AgPd (P3m1) (m/n superlattice, m = 4, n = 4) was studied in DFT-PBE, where its calculated VBM–CBM gap equals 0.00 eV.
Within DFT-PBEsol, CoTe2 (P-3m1) is found to have a volume of 21.5 Å3/atom. When CoTe2 (Pnnm) is measured, the volume is 21.60 Å³/atom (diffraction).
Within HSEsol, a two-dimensional structure of ZrS2 (bilayer, 180° twist, S above subsurface S) is found to have a calculated lowest direct band-gap energy E_dir of 2.487 eV.
Within DFT (LDA), ordered LuAuSn0.5Ge0.5 (P3m1) (m/n superlattice, m = 1, n = 1) is found to have a volume of 20.2 Å3/atom.
Within SCAN, ordered CdS0.5Se0.5 (P-4m2) (remark: doubtful: it includes the strain energy of another functional's geometry) is found to have an E_form of -0.73 eV per atom.
Within DFT-PBE, ordered Al0.5Ga0.5P0.25As0.5Sb0.25 (Cm) (m/n superlattice, m = 2, n = 2) is found to have a mass density of 4.207 g/cm³, an average nearest-neighbour interatomic distance of 2.463 angstrom, a lattice constant a of 11.60 angstrom, a b of 8.220 angstrom, a c-axis lattice parameter of 8.211 angstrom and a conventional unit cell angle β of 90.00 degrees.
Within SevenNet-l3i5 (machine-learned potential), ordered Mg0.25Cd0.25Zn0.5O (Pm) (m/n superlattice, m = 1, n = 1) is found to have a bulk modulus B_0 of 114 GPa.
Within DFT-PBE, PdNiSi2 (Pmn21) is found to have a mass density of 6.699 g/cm³, an average nearest-neighbour interatomic distance of 2.357 angstrom, a lattice constant a of 3.410 angstrom, a b of 5.434 angstrom, a c-axis lattice parameter of 5.921 angstrom and an average distance d_avg from Si to the 8 nearest atoms of 2.518 angstrom.
A two-dimensional structure of InBiPBr (2L, parallel, top-layer Bi over bottom-layer Br) was studied in DFT (LDA) (remark: doubtful), where its density of states within about 0.2 eV of the Fermi energy equals 0.198 states/eV per atom.
Within DFT-PBEsol, Cd2Hg2Zn2Se3S3 (Pc) (m/n superlattice, m = 2, n = 2) is found to have an E_form of -0.47 eV per atom.
ordered Hf0.5Zr0.5Co2 (F-43m) (m/n superlattice, m = 1, n = 1) was studied in vdW-DF2, where its calculated VBM–CBM gap equals 0.00 eV.
Within DFT-PBEsol, Sc2ZrAs2SeS (Pmmm) (m/n superlattice, m = 1, n = 1) is found to have an E_form of -1.32 eV per atom.
A two-dimensional structure of PbCl2 (bilayer, 0° twist, Cl over deeper-lying Cl) was studied in DFT-PBEsol, where its EA equals 4.42 eV.
YAl2SiGe (P3m1) (m/n superlattice, m = 1, n = 1) was studied in DFT-PBEsol, where its density of states within about 0.4 eV of the Fermi energy equals 0.297 states/eV per atom.
Within MACE-MPA-0 (machine-learned potential), ordered Sn0.125Ge0.125Si0.75 (P3m1) (m/n superlattice, m = 2, n = 2) is found to have a volume of 22.5 Å3/atom.
Within DFT-PBEsol, wurtzite InN is found to have a volume of 15.4 Å3/atom. Measurements on it find a volume of 15.39 Å³/atom (diffraction).